Simulation summary

According to LDA, the (111) surface of cuprous oxide (Cu2O) (space group Pn-3m, #224) (7.3 Å film) has a CBM depth below vacuum of 4.69 eV. Measurements on Cu2O (Pn-3m) find an electron affinity of 3.1 eV (approximate value).
According to revPBE, a (110)-oriented chalcopyrite copper aluminum ditelluride surface (8.6 Å film) has a CBM depth below vacuum of 3.66 eV.
At the r2SCAN level, the (010) surface of Cd3SeTe2 (space group Imm2) (13.5 Å film) shows a CBM depth below vacuum of 4.11 eV.
According to PBE+D3(BJ), a freestanding sheet of GaIn3Se3S (space group Pm, #6) (1 layer) (remark: doubtful) has a CBM depth below vacuum of 4.21 eV.
According to HSE03, the (11-20) surface of alpha-Mg3Bi2 (space group P-3m1) (4.7 Å film) has a CBM depth below vacuum of 3.44 eV.
According to LDA, a sheet of 2H-WS2 (space group P63/mmc) (1 layer) has a CBM depth below vacuum of 4.09 eV. Measurements on WS2 (R3m) find an electron affinity of 3.62 eV (film, 1 layer, inverse photoemission with UPS).
According to LAK, a freestanding sheet of 12R-lead iodide (2 layers) has a CBM depth below vacuum of 3.49 eV.
At the HSE06@PBE level, a (0001)-oriented beta-germanium nitride surface (4.7 Å film) shows a CBM depth below vacuum of 5.58 eV.
At the PBE level, a (0001)-oriented beta-silicon nitride surface (7.3 Å film) shows a CBM depth below vacuum of 3.91 eV. In the lab, Si3N4 (amorphous) shows an electron affinity of 2 eV.
At the HSE06 level, a (11-20)-oriented InAlSbBi surface (space group R3m, #160) (9.2 Å film) shows a CBM depth below vacuum of 3.65 eV.
At the PBEsol level, the (010) surface of tantalum pentoxide (Ta2O5) (space group Cmmm, #65) (19.3 Å film) shows a CBM depth below vacuum of 4.65 eV. Experiment gives Ta2O5 (phase not stated) an electron affinity of 3.2 eV.
At the HSE06@PBE level, a (010)-oriented α-tin monosulfide surface (4.0 Å film) shows a CBM depth below vacuum of 3.65 eV. In the lab, SnS (Pnma) shows an electron affinity of 3.65 eV (single crystal, 300 K, XPS and IPES).
At the PBEsol level, the (11-20) surface of magnesium zinc oxide (MgZnO2) (space group P3m1, #156) (4.9 Å film) shows a CBM depth below vacuum of 3.49 eV.
According to PBE+D3(BJ), a freestanding sheet of WSSe (space group Imm2, #44) (1 layer) has a CBM depth below vacuum of 3.62 eV.
At the HSE06@PBE level, a sheet of 3R-MoTe2 (space group R3m) (3 layers) (remark: doubtful) shows a CBM depth below vacuum of 3.47 eV. In experiments on MoTe2 (P63/mmc), the electron affinity is 4.14 eV (film, 5.6 nm, UPS valence edge combined with the Tauc gap).
At the PBEsol level, a (111)-oriented cubic dicalcium silicide surface (16.6 Å film) shows a CBM depth below vacuum of 2.26 eV.